First-principles data

crystal  symmetry  system  expt.  theory  remark  result
Na3AgS2  Ibam, no. 72  +1% (001) biaxial strain  -  GGA-PBE  -  calculated smallest direct gap 2.522 eV
Hf2Nb2VN5  I4/mmm, no. 139  -  -  PET-OMat-S (machine-learned potential)  -  GH 124.4 GPa; aggregate Young's modulus Y (VRH) 323.0 GPa; elastic constant C11 417.3 GPa; elastic constant C12 244.3 GPa; elastic constant C13 135.4 GPa; elastic constant C33 535.6 GPa
GeSi5N8  Pm, no. 6  -3.6% equibiaxial strain in (001), other strain components zero  -  GGA-PBE  -  average nearest-neighbor distance ⟨dNN⟩ 1.713 Å; smallest first-neighbour distance of germanium 1.776 Å; maximum distance from Ge to its first-shell neighbors 1.811 Å
ScInO3  R-3, no. 148  +1% (0001) biaxial strain  -  MACE-MPA-0 (machine-learned potential)  -  atomic volume 13.7 Å³ per atom
titanium orthosilicate (TiSiO4)  F-43m, no. 216  -  -  GGA-PBE  -  ΔEf -2.85 eV per atom
sphalerite (zinc sulphide)  -  under uniaxial strain of +0.8% in the [111] direction  unstrained ZnS (cubic, F-43m): band gap 3.68 eV (298 K)  HSE  -  calculated band gap 3.12 eV
dipotassium oxide (K2O)  Fm-3m, no. 225  -  -  PET-MAD-S 1.6 (machine-learned potential)  -  bulk modulus B 29 GPa
epsilon-zirconium dihydride  -  -  volume 9.13 Å³/atom (diffraction)  GGA-PBE  -  atomic volume 9.2 Å³ per atom
Na2SrGeS4  I-42m, no. 121  under uniaxial strain of +1.5% in the [001] direction  -  r²SCAN  -  E_strained − E_unstrained 0.749 meV atom⁻¹; uniaxial stress (+ tensile, − compressive) 0.713 GPa
PbSnAs2  R3m, no. 160  at the lattice parameters of PbSnP2  -  LDA  -  calculated band gap 0.00 eV
HfNbN2  P-6m2, no. 187  under uniaxial strain of -1% in the [11-20] direction  -  SevenNet-0 (machine-learned potential)  without LO-TO splitting  highest Γ-point phonon frequency 607 1/cm
SiC3  Imm2, no. 44  under uniaxial strain of +2% in the [100] direction  -  GLLB-SC  -  electron band mass 0.47 m0
InGaAl2As3Sb  P21, no. 4  -  -  PET-MAD-S 1.6 (machine-learned potential)  -  atomic volume 25.7 Å³ per atom
Zr3STe5  P3m1, no. 156  -  -  r2SCAN+D3(BJ)  -  atomic volume 29.4 Å³ per atom
β-Si3N4  P63/m  -  Si3N4 (cubic spinel, Fd-3m): band gap 4.8 eV (powder, soft X-ray absorption and emission spectroscopy)  GGA-PBE  -  calculated smallest direct gap 4.448 eV
BaPI  Cc, no. 9  -  -  SevenNet-l3i5 (machine-learned potential)  -  GH 8.55 GPa; aggregate Young's modulus Y (VRH) 23.16 GPa
Cu3GeO4  Cm, no. 8  external pressure of 3 GPa  -  rev-vdW-DF2  -  maximum distance from Ge to its first-shell neighbors 2.083 Å; relative volume change -5.327 %
BiCrS2Br2  Pmm2, no. 25  -  -  r²SCAN  -  density of states within about 0.2 eV of the Fermi energy 0.173 states/eV per atom; spin polarisation in the vicinity of the Fermi level 99.36 %; largest atomic spin magnetic moment 3.125 μB
H2CdGeO4  Pm, no. 6  -  -  SevenNet-l3i5 (machine-learned potential)  -  GH 53.34 GPa; aggregate Young's modulus Y (VRH) 138.3 GPa
bronze-phase titania  -  +3% (001) biaxial strain  -  PET-OMat-S (machine-learned potential)  -  E_strained − E_unstrained 21.14 meV atom⁻¹; mean biaxial stress (tension positive) 8.641 GPa
In2GaP2As  I-4m2, no. 119  -  -  r²SCAN  -  bulk modulus B 70 GPa
MnGa2O4  Fd-3m  -  -  PET-OMat-S (machine-learned potential)  -  bulk modulus B 157 GPa
CsRbMnH6  F-43m  -  -  PET-OMat-S+D3(BJ) (machine-learned potential)  -  atomic volume 18.3 Å³ per atom
GeSb2Se4  -  sheet, biaxially strained in plane by +2%  -  rev-vdW-DF2  -  average nearest-neighbor distance ⟨dNN⟩ 2.802 Å; out-of-plane distance between the outermost atoms 10.32 Å; smallest first-neighbour distance of selenium 2.662 Å; maximum distance from Se to its first-shell neighbors 3.018 Å